Within PBEsol, MgNaAs (P4/nmm) (uniaxial [100] strain of -1.5%, laterally clamped) (remark: doubtful) is found to have a static εr of 16.3.
MoTiN2 (P-3m1) was studied in MACE-MPA-0 (machine-learned potential), where its Hill shear modulus equals 164.7 GPa, its polycrystalline Young's modulus (Hill) equals 428.7 GPa, its stiffness matrix element C11 equals 578.5 GPa, its stiffness matrix element C12 equals 233.1 GPa, its stiffness matrix element C13 equals 230.6 GPa and its stiffness matrix element C33 equals 709.3 GPa.
Within PBE, CdBe3S2Te2 (R3m) is found to have a bulk elastic modulus of 60 GPa.
Within PBEsol, a sheet of MoS2 (+3% uniaxial strain along a shortest lattice vector) is found to have an EA of 4.37 eV.
As measured, SrTiO3 (I4/mcm) has a volume of 11.84 Å³/atom (diffraction). tetragonal SrTiO3 (I4/mcm) was studied in PET-OMAD-S (machine-learned potential), where its volume per atom equals 11.7 Å^3/atom.
MnAlO3 (P-1) (-1.2% biaxial strain in the (001) plane) was studied in PBE, where its total magnetic moment per atom equals 0.00 μB/atom.
Within HSE06@PBE, a nanosheet of As2S3 is found to have an ionisation energy of 6.01 eV.
Within PBE+D3(BJ), ordered W0.75Mo0.25S2 (P-6m2) (under biaxial strain of -4.5% in the (0001) plane) is found to have an E_strained − E_unstrained of 72.94 meV atom⁻¹ and an average of the two in-plane principal stresses (tension taken as positive) of -16.00 GPa.